First-principles data

| formula | space group | functional | remark | E_form [eV per atom] | observed |
|---|---|---|---|---|---|
| Al3N2Sb | P3m1 | rev-vdW-DF2 | - | -0.9 | - |
| Ni4CoFeTa2 | Cmmm | LDA | doubtful: it includes the strain energy of another functional's geometry | -0.3 | - |
| Ge2BiAsTe5 | Cm | optB88-vdW | doubtful: it includes the strain energy of another functional's geometry | 0.0 | - |
| Al2InAs2Sb | Cm | r²SCAN | - | -0.4 | - |
| Y3Au2 | Cmmm | HSE06 | - | -0.7 | - |
| chromium phosphide | Cmcm | PBEsol | - | -0.4 | CrP (Pnma): formation enthalpy -124.2 kJ/mol (298.15 K, chemical vapour transport equilibria) |
| PbZnCu2Se4 | I-42m | MACE-MPA-0 (machine-learned potential) | - | -0.3 | - |
| ordered TaMo0.5W1.5 | Cmmm | r²SCAN | - | -0.1 | - |
| Ir2NbCd | P4/mmm | r²SCAN | - | -0.3 | - |
| Ag2ZnGeTe2Se2 | P1 | vdW-DF-C09 | - | -0.1 | - |
| AgAuAl2Se4 | I-4 | HSE06 | - | -0.7 | - |
| ZnAgAu2 | P4/mmm | r2SCAN+D3(BJ) | - | -0.2 | - |
| AuZr4Hf | P4/mmm | LAK | doubtful: it includes the strain energy of another functional's geometry | -0.1 | - |
| ordered AlAs0.5Sb0.5 | P3m1 | r2SCAN+rVV10 | - | -0.4 | - |
| InAlSn2 | P4/mmm | HSE06 | doubtful: it includes the strain energy of another functional's geometry | 0.2 | - |
| SnAgKF6 | P312 | BLYP | - | -2.4 | - |
| Sr3BaH4P4 | Imm2 | HSE06 | - | -0.8 | - |
| SnNbTiC | P63mc | r²SCAN | - | -0.7 | - |
| RuCuAl | I4mm | r²SCAN | - | -0.2 | - |
| AlCrMn | P4/nmm | PET-OMat-S (machine-learned potential) | - | -0.2 | - |
| Lu4O | Pm-3m | r2SCAN+rVV10 | - | -1.2 | - |
| Ag3K3Sb2 | R-3m | r2SCAN+D3(BJ) | - | -0.4 | - |
| LaAgZn2Al | Imm2 | SCAN | doubtful: it includes the strain energy of another functional's geometry | -0.4 | - |
| Zn2LaBaSr8 | I4/mmm | r2SCAN+SOC | - | 0.0 | - |
| YZn2 | Fd-3m | MS2 | - | -0.4 | YZn2 (Imma): formation enthalpy -143.8 kJ/mol (powder, 298 K, zinc vapour pressure by dew point) |
| ZrYN2 | R-3m | MACE-MPA-0 (machine-learned potential) | - | -1.8 | - |
| MoNbB2 | Pmc21 | HSE06 | - | -0.7 | - |
| BiLa6O12 | R-3 | HSE06 | - | -2.9 | - |
| Zn2AuZr | P4/mmm | r²SCAN | - | -0.3 | - |
| RuTiHfN3 | I4mm | WC | doubtful: it includes the strain energy of another functional's geometry | -1.1 | - |
| TiVSi2 | Immm | RPA@r2SCAN | doubtful: it includes the strain energy of another functional's geometry | -0.3 | - |
| Zn4Hg3Se7 | R3 | r2SCAN+rVV10 | - | -0.6 | - |